First-principles data

| formula | space group | case | method | result | measured |
|---|---|---|---|---|---|
| OsCa2NaO6 | P21/c | (11-3) slab | r²SCAN | surface energy 0.83 J/m² | - |
| Mg2SrP2 | P-3m1 | - | Boltzmann equation in r2SCAN | mean lattice thermal conductivity at 300 K by the Boltzmann equation in r2SCAN 7.45 W/(m K); lattice thermal conductivity in its worst direction at 300 K by the Boltzmann equation in r2SCAN 6.36 W/(m K); ratio of the best direction's lattice thermal conductivity to the worst's at 300 K by the Boltzmann equation in r2SCAN 1.26; mean width of the phonons, as a share of their frequency, at 300 K by the Boltzmann equation in r2SCAN 1.10 %; share of the lattice thermal conductivity that is tunnelling between modes at 300 K by the Boltzmann equation in r2SCAN 1.00 % | - |
| Y2O4 | C2/m | - | r2SCAN+rVV10 | volume 12.8 Å³ per atom | Y2O4 (P21/c): volume 17.16 Å³/atom (diffraction) |
| beta-YDS | C2/m | temperature: 300 | Boltzmann equation in the hybrid HSE06 | mean lattice thermal conductivity at 300 K by the Boltzmann equation in HSE06 9.43 W/(m K); lattice thermal conductivity in its worst direction at 300 K by the Boltzmann equation in HSE06 7.31 W/(m K); ratio of the best direction's lattice thermal conductivity to the worst's at 300 K by the Boltzmann equation in HSE06 1.57; mean width of the phonons, as a share of their frequency, at 300 K by the Boltzmann equation in HSE06 1.58 %; share of the lattice thermal conductivity that is tunnelling between modes at 300 K by the Boltzmann equation in HSE06 3.00 % | thermal conductivity 6.3 W/(m K) (polycrystal, 295 K, steady-state thermoreflectance) |